| crystal | space group | system | functional | remark | result | lab value |
|---|---|---|---|---|---|---|
| Sn2PbGe3Si4 | Pm | - | DFT-HSE06 | doubtful: it includes the strain energy of another functional's geometry | mixing energy relative to Sn3Ge3Si4 and Pb3Ge3Si4 in the Cm structure 2.064 meV/atom | - |
| OsPt4 | R-3m | (10-11) surface plane, 4.8 Å film | DFT-r2SCAN | - | electronic DOS in a window of about ±0.2 eV centered on the Fermi energy 1.196 states/eV per atom | - |
| WAs2 | C2/m | - | PET-OMat-S (machine-learned potential) | - | E_form -0.06 eV/atom | - |
| wolframite InTaO4 | - | - | DFT-r2SCAN | - | average volume per atom 12.1 Å3/atom | volume = 11.98 Å³/atom (diffraction) |
| ScInN2 | Pmmn | (010) surface, 9.0 Å film | RPBE | - | ionization potential 3.93 eV | - |
| rock-salt ScAs | Fm-3m | neutral Cu_i defect, 32-atom cell | DFT-r2SCAN | - | electronic DOS in a window of about ±0.4 eV centered on the Fermi energy 0.153 states/eV per atom | - |
| ordered GaP0.4As0.6 | Cm | neutral As_P defect, 30-atom cell | DFT-r2SCAN | - | average outward displacement of the defect's nearest neighbors 0.063 angstrom; maximum host-atom displacement 0.070 angstrom | - |
| LiBC5 | Amm2 | - | WC | - | electronic DOS in a window of about ±0.4 eV centered on the Fermi energy 0.024 states/eV per atom | - |
| W3Mo2 | I4/mmm | (110) surface, 6.7 Å film | PET-OMat-S (machine-learned potential) | - | surface energy 3.06 J/m^2 | - |
| antiperovskite Ni3CdC | Pm-3m | - | DFT-r2SCAN | doubtful | electronic DOS in a window of about ±0.4 eV centered on the Fermi energy 0.630 states/eV per atom | - |
| SnBiSbTe4 | R-3m | 2D sheet, 1 layer | r2SCAN+rVV10 | - | mean nearest-neighbour distance 3.069 angstrom; thickness t measured between outermost atomic centres 11.15 angstrom; lattice constant a 4.354 angstrom | - |
| CrB-type ZrNi | - | (010) surface plane, 15.0 Å film | DFT-PBE | - | electronic DOS in a window of about ±0.2 eV centered on the Fermi energy 0.907 states/eV per atom | - |
| TiO2 | C222_1 | F_O defect (site 3 of 3), 1 in 24 | DFT-PBEsol | - | computed largest energy gap near the Fermi level 3.115 eV; computed occupied-unoccupied gap 0.000 eV | undoped TiO2 (phase not stated): band gap = 3.0 eV (bulk) |
| olivine LiFeAsO4 | - | - | DFT-r2SCAN | not the ground state | E_form -1.65 eV/atom | - |
| SnPbSe2 | P4/mmm | - | PET-OMAD-S (machine-learned potential) | doubtful: the cell and its end members may not have kept one structure | mixing energy relative to SnSe and PbSe in the Fm-3m structure 4.186 meV/atom | - |
| RuPd2NiGe2 | P-4m2 | (001) surface, 12.8 Å film | DFT-PBEsol | - | electronic DOS in a window of about ±0.2 eV centered on the Fermi energy 0.892 states/eV per atom | - |